Calculated properties

Calculations on TlBaPbF₅ [Ama2] with r²SCAN yield a net magnetic moment of 0.00 μB/atom.
With r2SCAN+rVV10, we obtain for K4ZnP2 [R-3m] a volume of 33.4 Å³/atom. In the lab, it shows a volume of 34.53 Å³/atom (diffraction).
With r²SCAN, we obtain for ScNi2Si2 [I4/mmm] a density of 5.29 g/cm³, an energy above competing phases of -47 meV/atom, a cohesive energy of 5.34 eV/atom and a states at Fermi level of 0.68 per eV per atom.
With r²SCAN, we obtain for Li2CdGeS4 [Pmn21] a formation energy of -1.00 eV/atom.